First-principles data

compound; symmetry; case; theory; result; lab value
ZrPtSi; Pnma; -; DFT-PBE; volume per atom 16.5 Å³/atom; volume 16.17 Å³/atom (295 K, diffraction)
VNb₃N₄; R3̄m; at 8 gigapascals; DFT-PBE; "a-axis length 3.051 angstrom; length of lattice vector c 29.90 angstrom; ρ 7.971 g/cm³; mean nearest-neighbour (NN) spacing 2.146 angstrom; shortest center-to-vertex distance in the V coordination polyhedron 2.087 angstrom; d_max from V to its first coordination shell 2.087 angstrom"; -